Calculated properties

1. WC-type molybdenum monophosphide: r2SCAN meta-GGA average volume per atom 14.5 Å³/atom [observed: volume 14.35 Å³/atom (diffraction)]
2. LaTiAl2O6 [I-42m], at 1.5 GPa: DFT (PBE) magnetic moment per atom 0.10 μB/atom
3. tetragonal PtGe₃Se₃Te [#123], +2% strain applied along the [110] axis: DFT (PBEsol) average volume per atom 21.0 Å³/atom
4. alpha-plumbous oxide: PBE+D3(BJ) computed minimum direct band gap 2.198 eV [observed: smallest direct gap 2.84 eV (300 K, optical absorption)]
5. MoRu3 [Pm-3m]: MACE-MPA-0 (machine-learned potential) average volume per atom 14.5 Å³/atom
6. tetragonal SnSi₂Ge₃ [#119]: r2SCAN meta-GGA orientationally averaged effective hole mass (harmonic average) 0.083 m_0
7. B2 MgTl [#221], +1.5% isotropic strain within the (001) plane: AM05 (remark: without LO-TO splitting) highest-frequency Γ mode without LO–TO splitting 151 cm⁻¹
8. rhombohedral Mg₂ScAl₃O₈ [#166]: MACE-MPA-0 (machine-learned potential) stiffness matrix element C44 76.37 GPa, Poisson's ratio νH in the Hill approximation 0.282, polycrystalline longitudinal sound velocity 9.144 km s⁻¹, transverse elastic wave velocity in the polycrystal 5.040 km s⁻¹, Debye temperature from elastic constants 767.5 K
9. Cd2ZnSe3 [I-4m2]: DFT (PBE) density ρ 5.281 g cm⁻³, mean nearest-neighbour distance 2.593 Å, unit cell dimension a 4.259 Å, c-axis length 18.28 Å, ⟨dNN⟩ (Se site, 4-fold coordination) 2.620 Å
10. tetragonal ordered Cd₀.₅Zn₀.₅F₂ [#141]: DFT (PBE) formation enthalpy -2.15 eV/atom
11. Au2O3 [Fdd2]: AM05 average volume per atom 13.1 Å³/atom [observed: volume 12.95 Å³/atom (diffraction)]
12. monoclinic In₅AlP₆ [#6]: DFT-LDA (remark: doubtful: it includes the strain energy of another functional's geometry) formation enthalpy -0.26 eV/atom
13. ordered TiS₁.₅Se₀.₅, sheet, -1% uniaxial strain along the shortest lattice vector: r2SCAN meta-GGA ionization energy 6.29 eV
14. RuTa3O8 [R-3], on the lattice of RuIr3O8: r2SCAN meta-GGA (remark: doubtful: the average over energy may be far from the value at the Fermi level itself, and can even change the other way) density of states N(E) averaged over approximately EF ± 0.4 eV 0.273 states/eV per atom
15. monoclinic ordered Ta₀.₂₅Nb₁.₇₅CN [#5], +2.4% isotropic strain within the (001) plane: DFT (PBEsol) computed electronic band gap 0.00 eV
16. matlockite-type SrFCl, +1.2% isotropic strain within the (001) plane: r2SCAN meta-GGA computed electronic band gap 6.60 eV
17. tetragonal In₂GaAs₃ [#119], +1.2% isotropic strain within the (001) plane: PET-OMat-S (machine-learned potential) energy relative to the unstrained structure 1.849 meV/atom, average in-plane stress (σxx + σyy)/2 (tensile > 0) 0.877 GPa
18. tetragonal Hf₂CN [#123]: r2SCAN meta-GGA (remark: without LO-TO splitting) highest-frequency Γ mode without LO–TO splitting 553 cm⁻¹
19. monoclinic BaHg₂Si₂S₇ [#7]: r2SCAN meta-GGA computed electronic band gap 2.30 eV
20. tetragonal Zr₄CAs₄ [#139], ε_biax = -3.6% in the (001) plane, all other strains zero: r2SCAN meta-GGA computed electronic band gap 0.00 eV
21. rhombohedral ordered Rb₀.₅Li₀.₅TaO₃ [#155], P = 5 GPa: GLLB-SC conduction-band effective mass 0.60 m_0
22. orthorhombic Mn₃Co₂NiPb₆ [#65]: MACE-MPA-0 (machine-learned potential) lowest zone-center optical phonon frequency (negative if imaginary) 36.76 cm⁻¹
23. CdSiN2 [P-6m2]: PBE+D3(BJ) total density of states (TDOS) at EF 0.495 states/eV per atom, avg. Fermi velocity vF 3.666 10⁵ m/s
24. orthorhombic ordered Hf₀.₂₅Zr₀.₅Ti₀.₂₅O₂ [#21]: rev-vdW-DF2 conduction-band effective mass 0.84 m_0
25. monoclinic MgScTe₂I [#10]: PET-OMAD-S (machine-learned potential) average volume per atom 28.8 Å³/atom
26. Janus SnSSe [#156]: r2SCAN+D3(BJ) formation enthalpy -0.51 eV/atom
27. orthorhombic Cu₅NiSn₂ [#38]: RPBE (remark: doubtful: it includes the strain energy of another functional's geometry) formation enthalpy 0.03 eV/atom
28. tetragonal HfMoN₂F₂ [#115], fixed HfZrN₂F₂ cell: TPSS largest atomic spin magnetic moment 1.782 Bohr magnetons
29. trigonal ordered Mg₀.₂₅Cd₀.₂₅Zn₀.₅O [#156]: DFT (PBE) density ρ 5.131 g cm⁻³, mean nearest-neighbour distance 2.014 Å, unit cell dimension a 3.354 Å, c-axis length 11.01 Å, ⟨dNN⟩ (O site, 4-fold coordination) 2.062 Å
30. trigonal ordered Ga₀.₂₅Al₀.₇₅N [#156]: r2SCAN meta-GGA conduction-band effective mass 0.29 m_0
31. TbRhSi3 [I4mm], -0.75% biaxial strain in the (001) plane: DFT (PBE) density of states N(E) averaged over approximately EF ± 0.2 eV 1.051 states/eV per atom, DOS spin polarization near EF -73.29 %, largest atomic spin magnetic moment 5.680 Bohr magnetons, energy relative to the unstrained structure 1.231 meV/atom, average in-plane stress (σxx + σyy)/2 (tensile > 0) -1.438 GPa
32. HgFe2S4 [Fd-3m]: MACE-MPA-0 (machine-learned potential) formation enthalpy -0.26 eV/atom